First-principles data

When BaSrZrTiO6 in F-43m, no. 216 (+3% [001] uniaxial strain) is calculated with r²SCAN, the average electron effective mass is 0.67 m_e.

When scandium bromide (ScBr3) in P6_3/m, no. 176 is calculated with MS0, the theoretical smallest valence-to-conduction band gap at the same k-point is 3.207 eV. As measured, ScBr3 (R-3) has an optical gap of 3.5 eV (p to d band edge, approximate, optical absorption).

When Cd3Zn2Se4Te in Imm2, no. 44 is calculated with Stillinger-Weber (force field), the shear modulus (VRH average) is 28.99 GPa, the Young's modulus (Voigt–Reuss–Hill average) is 74.82 GPa, the VRH Poisson's ratio is 0.290, the longitudinal sound speed in the polycrystalline material is 4.158 km s⁻¹, the polycrystalline shear wave velocity is 2.260 km s⁻¹ and the elastic-constant Debye temperature T_D is 251.3 K.

When Cs4ZnCdSb2H2 in Pm, no. 6 (-1% [001] uniaxial strain) is calculated with HSE, the theoretical bandgap energy is 1.92 eV.

When Sc4Pt3Zn in P4/mmm, no. 123 (-1.6% (001) biaxial strain) is calculated with r²SCAN, the strain component in the direction normal to (001) is 1.851 %.

When Ta7In in Cmmm (at 9 GPa) is calculated with r²SCAN, the longest center-to-vertex distance in the In coordination polyhedron is 3.353 Å and the dilatation ΔV/V is -4.395 %.

When Fe2NiPt in P4/mmm is calculated with LDA, the volume is 11.7 Å³/atom.

We ran GGA-PBEsol on InSb in Cmcm (+3% shear strain between [010] and [100]) and found that its density of states N(E) averaged over approximately E_F ± 0.4 eV is 0.385 states/eV per atom and its σ_shear is 0.860 GPa.

When AgCuAl2S4 in I-42m, no. 121 (+1.5% (001) biaxial strain) is calculated with GGA-PBEsol, the average electron effective mass is 0.21 m_e.

When Ir3Pd5 in Cmmm is calculated with vdW-DF2, the volume is 16.5 Å³/atom.

We ran AM05 on ScHfFeGe2 in C2/m, no. 12 (remark: doubtful: it includes the strain energy of another functional's geometry) and found that its formation enthalpy is -0.70 eV/atom.

When selenium (Se) in C222_1, no. 20 (-3% [010] uniaxial strain) is calculated with GW (G₀W₀@r2SCAN), the theoretical bandgap energy is 1.70 eV. In the lab, unstrained Se (trigonal) shows a band gap of 1.8 eV (300 K, direct).

We ran vdW-DF2 on V7Cu in I4/mmm and found that its volume is 14.0 Å³/atom.

When ordered AlTe0.5Se0.5 in P-3m1, no. 164 is calculated with r2SCAN+D3(BJ), the density ρ is 3.868 g/cm^3, the average nearest-neighbor distance ⟨d_NN⟩ is 2.544 Å, the a-axis lattice constant is 3.911 Å, the c is 16.88 Å and the mean distance between the aluminum site and the 4 closest atoms is 2.560 Å.

We ran rMS-RPBEl on MgAg2ZrSe4 in I-4 (+1.2% biaxial strain in the (001) plane) and found that its theoretical smallest valence-to-conduction band gap at the same k-point is 2.205 eV.

When HfZrTi2S4Se4 in C2/m (at 4 GPa) is calculated with r2SCAN+D3(BJ), the longest center-to-vertex distance in the Se coordination polyhedron is 2.633 Å and the dilatation ΔV/V is -8.519 %.

We ran HSE on BaAuNiF6 in C2, no. 5 and found that its max. atomic spin moment m_s is 1.777 μB.

When HfTi2Te6 in P-31m (P-31m order with 67% unlike pairs) is calculated with rev-vdW-DF2, the volume is 27.6 Å³/atom.

When h-boron nitride is calculated with GFN1-xTB (tight binding), the volume is 9.2 Å³/atom. In the lab, BN (P63/mmc) shows a volume of 9.04 Å³/atom (diffraction).

When C9H7N3 in P-1, no. 2 is calculated with DD-PBE0, the theoretical bandgap energy is 3.84 eV.

We ran GGA-PBEsol on Ba6SSe3Te2 in C2/m, no. 12 (remark: doubtful) and found that its average electron effective mass is 0.38 m_e.

When RbLiCuAs in P2_1/m, no. 11 (+3% (001) biaxial strain) is calculated with r²SCAN, the theoretical smallest valence-to-conduction band gap at the same k-point is 0.998 eV.

When CrWNi10 in Cm, no. 8 is calculated with PET-OMat-S (machine-learned potential) (remark: without LO-TO splitting), the maximum zone-center phonon frequency (no LO-TO splitting) is 286 cm^-1.

We ran HSE06+D3 on C6H6N2O4S in Cc (at 3 GPa) and found that its a-axis lattice constant is 7.156 Å, its unit-cell edge length b is 13.92 Å, its c is 6.837 Å, its density ρ is 1.975 g/cm^3, its average nearest-neighbor distance ⟨d_NN⟩ is 1.178 Å and its shortest bond length from C to its first coordination sphere is 1.077 Å.

We ran r2SCAN+rVV10 on AgCu7 in P-6m2 and found that its density of states N(E) averaged over approximately E_F ± 0.2 eV is 0.297 states/eV per atom.

When Cu2MnSiS3Se in Cm is calculated with r²SCAN, the density ρ is 4.185 g/cm^3, the average nearest-neighbor distance ⟨d_NN⟩ is 2.234 Å, the a-axis lattice constant is 7.673 Å, the unit-cell edge length b is 7.657 Å, the c is 6.435 Å and the β angle of the conventional unit cell is 126.0 °.

When UCo6Ge6 in P6/mmm, no. 191 (+1.6% [11-20] uniaxial strain) is calculated with GGA-PBEsol, the volume is 13.2 Å³/atom.

When LaPt in P6_3/mmc, no. 194 is calculated with PBEsol+U+SOC, the density of states N(E) averaged over approximately E_F ± 0.2 eV is 0.525 states/eV per atom.

When Rh4NiCu in P3m1, no. 156 is calculated with GGA-PBEsol, the density of states N(E) averaged over approximately E_F ± 0.2 eV is 1.498 states/eV per atom, the spin polarization ratio near the Fermi energy is -8.93 % and the max. atomic spin moment m_s is 0.724 μB.

When Ta11W in Cmmm, no. 65 (+3% (001) biaxial strain) is calculated with EAM (force field), the volume is 18.2 Å³/atom.

When Mg2Ni3B in P4_332, no. 212 is calculated with GGA-PBE, the volume is 11.7 Å³/atom.

When KGaOS in Pmm2, no. 25 is calculated with r²SCAN, the formation enthalpy is -1.39 eV/atom.